DFT results

We ran r2SCAN on a CuAg3La12Ge4S28(01-12) slab [P3] (remark: may be polar) and found that its specific surface energy is 0.7 J/m^2. We ran r²SCAN+U on Sr12MgCo5Si12O42 [P1] (remark: the magnetic order is undecided) and found that its maximum on-site magnetic moment is 2.51 Bohr magnetons, its μ_0M_s is 0.03 T and its lowest energy among non-FM spin configurations, referenced to FM is -3 meV per magnetic atom. We ran r2SCAN on an AlInNb6(321) slab [Pm-3] and found that its specific surface energy is 2.1 J/m^2. We ran r2SCAN on AlSc3O6 [R3] and found that its V/N is 11 Å3/atom. We ran an estimate of Ce³⁺'s light (r²SCAN+U ΔSCF and a learned potential's force constants) on Y2SiO4(CO3) [P-1] and found that its Ce(III) luminescence Stokes shift (est.) is 0.24 eV and its est. emission FWHM per band (Ce³⁺ doublet, 300 K) is 203 meV. When AlInZnS4 [P2_1/m] is calculated with r²SCAN+rVV10, the modulus of elasticity in shear is 25 GPa and the modulus of elasticity is 63 GPa. We ran r2SCAN on Nb4U4C7 [R3m] (spin-restricted) and found that its theoretical density is 11.54 g/cm³, its cohesive energy per atom is 7.16 eV per atom and its density of states at the Fermi level is 0.885 per eV per atom. When the (131) surface of Ta2NbC2 [C2/c] (slab: large) is calculated with r2SCAN, the E_ads(F) from r2SCAN is -1.947 eV. When Zn2BaO3 [Immm] is calculated with r2SCAN, the strongest IR peak position is 162 cm^-1, the integrated intensity of the strongest infrared band is 1310 km/mol per formula unit, the volume-normalized sum of all IR mode intensities is 47.50 km/mol per Å³, the fraction of the total IR intensity in the strongest line is 35 % and the frequency of the highest optical mode at q = 0 neglecting LO–TO splitting is 552 cm^-1. We ran r²SCAN+rVV10 on IrSbTe [P2_13] and found that its V/N is 22 Å3/atom. We ran r2SCAN on Mg6SiO8 [Fm-3m] and found that its formation energy is -3.0 eV per atom. When the point defect F_i in Cr5N6 [P6_3/mcm] is calculated with r2SCAN, the effective volume of one added fluorine atom is 18.6 Å³ and the change in total magnetic moment of the cell on adding one F atom is 1 Bohr magnetons. When an Al27Cu9As17NSe18(001) slab [Pmm2] is calculated with r2SCAN (remark: may be polar), the specific surface energy is 0.8 J/m^2. We ran r²SCAN+rVV10 on InMnCuSe3 [Cm] and found that its theoretical density is 5.35 g/cm³, its energy relative to competing phases is 24 meV per atom and its cohesive energy per atom is 3.70 eV per atom. When Ca3Hg2 [P4/mbm] is calculated with r²SCAN+rVV10, the V/N is 30 Å3/atom. We ran r²SCAN, with faces that PET-OMat relaxed and DFT didn't on Ga3Rh2Li3 [R3m] and found that its E_f of a 5 nm particle (ML-relaxed slabs, no DFT relaxation) is -0.469 eV per atom.